{"compound": "Ge13PSi17Zn", "space_group": "No. 1", "method": "r2SCAN", "PDOS(E_F) of zinc 3d orbitals per eV per atom of Zn": 0.041, "PDOS(E_F) of germanium 4s orbitals per eV per atom of Ge": 0.007, "PDOS(E_F) of germanium 4p orbitals per eV per atom of Ge": 0.13, "PDOS(E_F) of silicon 3p orbitals per eV per atom of Si": 0.15, "PDOS(E_F) of phosphorus 3p orbitals per eV per atom of P": 0.10}
{"compound": "SrPdSb3", "space_group": "Pbcm", "method": "r2SCAN+rVV10", "d_NN(Pd–Sb) [Å]": 2.75, "Sb–Sb nearest-neighbor distance [Å]": 3.01, "d_NN(Sr–Sb) [Å]": 3.34}
{"compound": "GeNi4Si", "space_group": "No. 62", "method": "r2SCAN", "⟨q_Bader⟩(Ni) [e]": -0.15, "⟨q_Bader⟩(Ge) [e]": 0.08, "⟨q_Bader⟩(Si) [e]": 0.53}
{"compound": "CoLa5Sn2", "space_group": "No. 55", "method": "r2SCAN", "magnitude of m_s(Co) with SOC [μB]": 0.58}
{"compound": "Ir3Sc2Si5", "space_group": "No. 72", "method": "r2SCAN", "R(450 nm) [%]": 44, "R(550 nm) [%]": 42, "R(633 nm) [%]": 44, "R(650 nm) [%]": 44}
{"compound": "AgGa2Rh4Zn", "space_group": "No. 123", "method": "r2SCAN", "Re(ε) at 633 nm": -0.66, "imaginary part of the dielectric function at 633 nm": 18}
{"compound": "Zr2FeCu", "space_group": "Fm-3m", "method": "r2SCAN", "Re(ε) at 633 nm": 0.83, "imaginary part of the dielectric function at 633 nm": 16}
{"compound": "Cl6FrIr", "space_group": "No. 166", "method": "r2SCAN+rVV10", "R(450 nm) [%]": 11, "R(550 nm) [%]": 5, "R(633 nm) [%]": 4, "R(650 nm) [%]": 5}
{"compound": "AuCaPt4", "space_group": "No. 216", "method": "r2SCAN", "absorption cross section per unit volume of a small sphere in water from 400 to 700 nm [μm²/μm³]": 17, "absorption cross section per unit volume of a small sphere in water from 700 to 1350 nm [μm²/μm³]": 4.5}
{"compound": "BiGe2La6Te3", "space_group": "No. 12", "method": "r2SCAN+rVV10", "mean energy of the filled tellurium 5s states measured from the Fermi level [eV]": -11.73, "Te 5p electron count per atom (filled states)": 4.5, "mean energy of the filled tellurium 5p states measured from the Fermi level [eV]": -3.49}
{"compound": "C12H11ClN2O", "space_group": "No. 4", "method": "r2SCAN+rVV10 shifted to the HSE06 gap", "refractive index at 589 nm for light polarized along b": 1.73, "n(589 nm) at 14° from c": 1.78, "principal refractive index at 589 nm (21° from a)": 1.97}
{"compound": "BiO6SbSn", "space_group": "No. 149", "method": "r2SCAN", "electron eff. mass (ab plane) [mₑ]": 0.40, "m_e* along c [mₑ]": 0.74}
{"compound": "Hf3MnTe8", "space_group": "No. 166", "method": "r2SCAN+rVV10", "product of resistivity and electron mean free path along the least favourable axis [×10⁻¹⁶ Ω m²]": 105, "spin polarisation of the current [%]": 29}
{"compound": "EuCdP2O7", "space_group": "P-1", "method": "r2SCAN", "E_form [eV/atom]": -2.56}
{"compound": "HfN4Ti2Zr", "space_group": "No. 10", "method": "r2SCAN", "DOS(E_F) [per eV per atom]": 0.39}
{"compound": "CuDySn", "space_group": "No. 194", "method": "HSE06", "remark": "4f levels left out", "calculated energy band gap [eV]": 0.00}
{"compound": "BaSrSiS4", "space_group": "P21/m", "method": "r2SCAN+rVV10", "bulk modulus B [GPa]": 39}
{"compound": "NiHfSnS3", "space_group": "Cmcm", "method": "r2SCAN+rVV10 shifted to the HSE06 gap", "a-axis refractive index at 589 nm": 4.60, "refractive index at 589 nm for light polarized along b": 4.22, "RI at 589 nm (along c)": 5.16}
{"compound": "calcium monosilicide (CaSi)", "space_group": "No. 19", "method": "r2SCAN", "E_form [eV/atom]": -0.53, "lab value": "CaSi (Cmcm): formation enthalpy -99.21 kJ/mol (powder, 298 K, Knudsen effusion mass spectrometry and microbalance)"}
{"compound": "silver pyrosulfate (Ag2S2O7)", "space_group": "No. 2", "method": "r2SCAN", "first-order pressure coefficient of the electronic gap [meV/GPa]": 27.6, "calculated bandgap volume deformation potential α_V [eV]": -1.06, "calculated hydrostatic deformation potential of the lowest direct gap (dE/d ln V) [eV]": -0.14, "B [GPa]": 38.3}
{"compound": "AlCeH8Li2", "space_group": "No. 2", "method": "r2SCAN shifted to the HSE06 gap", "refractive index n (λ → ∞)": 2.05, "clamped-ion dielectric permittivity ε(∞)": 4.19, "index of refraction at 589 nm": 2.12, "double refraction at long wavelengths": 0.106, "589 nm birefringence": 0.118, "direct absorption edge (α = 1 μm⁻¹) [eV]": 2.72}
{"compound": "Ag3In3Sc2", "space_group": "No. 47", "method": "r2SCAN", "mean Bader atomic volume of scandium [Å³]": 12.3, "mean Bader atomic volume of silver [Å³]": 22.5, "mean Bader atomic volume of indium [Å³]": 23.8}
{"compound": "AlAuCa", "space_group": "No. 189", "method": "r2SCAN", "calculated electronic band gap E_g with SOC included [eV]": 0.00}
{"compound": "Mg15O16Zn", "space_group": "No. 123", "method": "HSE06", "calculated electronic band gap E_g with SOC included [eV]": 6.08}
{"compound": "Ga4Ir3La", "space_group": "No. 123", "method": "r2SCAN", "ε_2^inter(3 eV)": 14, "ε_2^inter(5 eV)": 7.1}
{"compound": "Be2Cl8K3", "space_group": "No. 166", "method": "r2SCAN+rVV10", "magnetization [T]": 0.036, "spin polarization at E_F [%]": -90}
{"compound": "Y2Ag5Al5", "space_group": "Pmmm", "method": "r2SCAN", "product of resistivity and electron mean free path along the least favourable axis [×10⁻¹⁶ Ω m²]": 19.0}
{"compound": "O12P4Sn", "space_group": "No. 15", "method": "r2SCAN shifted to the HSE06 gap", "principal refractive index at 589 nm (19° from a)": 1.60, "refractive index at 589 nm for light polarized along b": 1.60, "n(589 nm) at 12° from c": 1.62}
{"compound": "Cm2AsSe", "space_group": "No. 166", "method": "r2SCAN+rVV10", "⟨q_Bader⟩(Cm) [e]": 1.53, "⟨q_Bader⟩(As) [e]": -1.68, "⟨q_Bader⟩(Se) [e]": -1.37}
{"compound": "Br6PbSe", "space_group": "No. 148", "method": "r2SCAN+SOC", "spin splitting of the valence band [meV]": 0.00, "valence-band spin-splitting coefficient α [eV Å]": 0.00, "SOC-induced conduction-band spin splitting [meV]": 0.00, "k-linear conduction-band spin-splitting coefficient [eV Å]": 0.00}
{"compound": "Pd6Pt2Sb", "space_group": "No. 71", "method": "r2SCAN", "intraband plasma frequency [eV]": 3.97, "root-mean-square Fermi velocity [×10⁵ m/s]": 3.07, "figure of merit ρ_0λ [×10⁻¹⁶ Ω m²]": 11.2, "plasma frequency along the direction where it is lowest [eV]": 3.52, "plasma frequency along the direction where it is highest [eV]": 4.42, "resistivity scaling figure of merit ρλ for the best axis [×10⁻¹⁶ Ω m²]": 9.57}
{"compound": "AsGaSiTe", "space_group": "No. 156", "method": "r2SCAN+rVV10", "E above hull [meV atom⁻¹]": 93, "cohesive energy per atom [eV/atom]": 3.53, "volumetric mass density [g/cm³]": 4.74, "formation energy with SOC [eV/atom]": -0.174}